First-principles data

Formula; Space group; Case; Method; Result; expt.
NbTi2Mo3N6; P3m1; at 2.5 GPa; DFT (PBEsol); mean density of states in a window of roughly ±0.4 eV centred on EF 0.515 states/eV per atom; -
rocksalt RbH; -; -3% (001) biaxial strain, out-of-plane dimension fixed; DFT (PBEsol); "mean distance to the closest neighbouring atom 2.865 angstrom; d_min(Rb–first shell) 2.865 angstrom; maximum distance from Rb to its first-shell neighbors 2.953 angstrom"; -
Nb2ZrHfO8; P2/m, monoclinic; -1.5% axial strain in the [010] direction; PET-OMAD-S (machine-learned potential); atomic volume 10.4 A^3/atom; -
MgI2; R-3m; -2.4% biaxial strain in the (0001) plane, other dimensions held; SevenNet-l3i5+D3(BJ) (machine-learned potential); "strain energy 7.804 meV/atom; mean biaxial stress (tension positive) -1.627 GPa"; -
hcp Ir; P63/mmc, hexagonal; -3% equibiaxial strain in (11-20); GFN1-xTB (tight binding); atomic volume 14.9 A^3/atom; unstrained Ir (Fm-3m): volume 14.15 Å³/atom (diffraction)
AlIrRuTi; P4mm, tetragonal; under 9 GPa pressure; DFT (PBEsol); atomic volume 13.4 A^3/atom; -
MgRbBO3; P63/mmc, hexagonal; -; DFT (PBEsol); ΔEf -2.36 eV/atom; -
VAuO2; R-3m, rhombohedral; +1.5% axial strain in the [0001] direction; PBE+D3(BJ); "mean density of states in a window of roughly ±0.2 eV centred on EF 0.398 states/eV per atom; mean magnitude of the group velocity on the Fermi surface 3.112 10⁵ m/s; spin polarisation near the Fermi level 75.40 %; highest spin moment of any atom 0.968 μB; strain energy 0.211 meV/atom; σ (uniaxial, tension positive) 0.664 GPa"; -